Calculated properties

Crystal  Space group  experimental value  Functional  Remark  Ratio of bulk to shear moduli (K/G)  Longitudinal wave velocity [km s⁻¹]  Transverse sound velocity [km s⁻¹]  Debye velocity [km s⁻¹]  T_Debye [K]  Minimal lattice thermal conductivity (k_min) [W/(m·K)]
Ti4Co4Ge7  #139  -  DFT-r2SCAN  metallic, and in good metals electrons carry most of the heat  1.67  6.41  3.70  4.11  511  1.3
Mn2Se3  #12  -  DFT-r2SCAN  metallic, and in good metals electrons carry most of the heat  1.57  3.91  2.30  2.54  272  0.61
SrIr2  Fd-3m  Debye temperature = 180 K (calorimetric, T³ term of the low-temperature heat capacity)  DFT-r2SCAN  metallic, and in good metals electrons carry most of the heat  2.64  4.19  2.10  2.36  263  0.66
HfPt6Sb  #123  -  DFT-r2SCAN  metallic, and in good metals electrons carry most of the heat  3.65  4.01  1.80  2.03  238  0.66
La2Ir3AgAs4  #115  -  DFT-r2SCAN  metallic, and in good metals electrons carry most of the heat  2.85  4.36  2.13  2.39  265  0.66
Ti8In4BN3  P-3m1  -  DFT-r2SCAN  metallic, and in good metals electrons carry most of the heat  1.53  6.39  3.78  4.18  507  1.3
ErPtZn  #62  -  DFT-r2SCAN  metallic, and in good metals electrons carry most of the heat  3.66  3.60  1.61  1.82  203  0.54
Ni3IrGe4  #6  -  DFT-r2SCAN  metallic, and in good metals electrons carry most of the heat  2.15  5.14  2.75  3.08  381  1.0
Ca2NiO4  #139  -  r2SCAN+U  metallic, and in good metals electrons carry most of the heat  1.81  7.49  4.23  4.70  621  1.7
Sc3Ru2Sn  #123  -  DFT-r2SCAN  metallic, and in good metals electrons carry most of the heat  2.15  5.29  2.84  3.17  358  0.88
CsLiZnS2  I-4m2  -  DFT-r2SCAN  -  1.48  4.06  2.42  2.68  280  0.61
Y3IrPd2  #65  -  DFT-r2SCAN  metallic, and in good metals electrons carry most of the heat  2.88  4.22  2.05  2.31  249  0.61